With HSE06 hybrid DFT, we obtain for CsScS$_2$ in P6$_3$/mmc a theoretical band gap of 2.7 eV.
Calculations on ordered K$_{0.25}$Rb$_{0.75}$ClF in Amm2 with r²SCAN+D3(BJ)-ATM (remark: doubtful: it includes the strain energy of another functional's geometry) yield a formation energy of -2.1 eV per atom.
With DFT (PBEsol), we obtain for AlAsS$_3$Se in P1 a lowest optical phonon at the zone centre (negative if imaginary) of 63.85 cm⁻¹, a mean electronic relative permittivity of 6.643 and a long-wavelength refractive index (mean over directions) of 2.577.
With rigid-ion Morse (force field), we obtain for Sr$_3$MgCo$_2$O$_6$ in C2 (remark: not the ground state) a bulk modulus of 78 GPa.
With TASK, we obtain for 10H-zinc(II) sulfide ((0001)-plane biaxial strain: -2.4%) a theoretical smallest direct gap of 3.877 eV. In experiments on unstrained ZnS (sphalerite, F-43m), the band gap is 3.6 eV.
With r2SCAN meta-GGA, we obtain for SrAlZn2Ga in Imm2 a theoretical band gap of 0.0 eV.
With r2SCAN meta-GGA, we obtain for ZrSi$_5$C$_4$Ge$_2$ in P3m1 a formation energy of 0.1 eV per atom.
Calculations on CaPbS$_2$ in C2/m with DFT (PBEsol) yield a hole mass (harmonic mean over directions) of 0.534 m_e, a shear modulus (Hill average) of 34.72 GPa, a Young's modulus (Hill average) of 87.40 GPa, a Poisson's ratio (Hill average) of 0.258 and a longitudinal speed of sound in a polycrystal of 4.467 km/s.
With revPBE0, we obtain for Sr6SiGeO2 in Imm2 (at 2 GPa) a theoretical smallest direct gap of 1.231 eV.
With r²SCAN+D3(BJ), we obtain for Ba$_2$Zn$_2$O$_2$SeTe in P3m1 an electron effective mass of 0.24 electron masses.
With r2SCAN meta-GGA, we obtain for GaAl$_2$B$_2$Sb$_5$ in Imm2 (remark: doubtful: the gap is so narrow that the bands may be inverted) an electron effective mass of 0.26 electron masses.
With MACE-MPA-0 (machine-learned potential), we obtain for Mo$_2$ZrN in Cmmm a formation energy of -0.5 eV per atom.
Calculations on Ag$_3$TiF$_7$ in R3m (ε_[11$\bar{2}$0] = -1%, uniaxial) with r²SCAN+rVV10 yield an energy relative to the unstrained cell of 0.227 meV/atom and a uniaxial stress, positive in tension of -0.582 GPa.
With MACE-MPA-0 (machine-learned potential), we obtain for LuH2O2Cl in P21/m a volume of 11 Å³ per atom. Measurements on it find a volume of 11.46 Å³/atom (140 K, diffraction).
Calculations on BaAl$_2$Ge$_2$O$_8$ in P$\bar{3}$ with PBEsol+D3 yield a theoretical band gap of 3.9 eV.
Calculations on KCdP in P6$_3$/mmc with r2SCAN meta-GGA yield a hole mass (harmonic mean over directions) of 0.140 m_e.
With rev-vdW-DF2, we obtain for SiSTe in R$\bar{3}$m a density of states within about 0.2 eV of the Fermi level of 0.362 states/eV per atom.
Calculations on Zr$_2$Rh$_6$B in Fm$\bar{3}$m with DFT-LDA yield a density of states within about 0.2 eV of the Fermi level of 0.625 states/eV per atom.
With r²SCAN+D3(BJ)-ATM, we obtain for BNbO$_4$ in F$\bar{4}$3m a static dielectric constant of 5.
Calculations on Y3PdAl3Si2 in P-62m with DFT (PBEsol) yield a volume of 19 Å³ per atom.
With PBEsol on HSE06 bands+SOC, we obtain for SiC in Imm2 (at 2 GPa) (remark: doubtful) a hole mobility at 300 K (mean over directions) of 790.5 cm²/(V s). Experimentally, SiC (4H, P63mc) at ambient pressure has a hole mobility of 120 cm²/(V s) (300 K, maximum).
With HSE06 hybrid DFT, we obtain for BaBe$_2$P$_2$ in I4/mmm (remark: doubtful: it includes the strain energy of another functional's geometry) a formation energy of -0.8 eV per atom.
Calculations on Sc2VZn in P4/mmm with HISS (remark: not the ground state; doubtful) yield a theoretical band gap of 0.0 eV.
With HSE06+BSE, we obtain for Rb$_2$Cd$_2$F$_4$BrCl in I4mm (at 2 gigapascals) a refractive index at 589 nm with excitons of 1.788.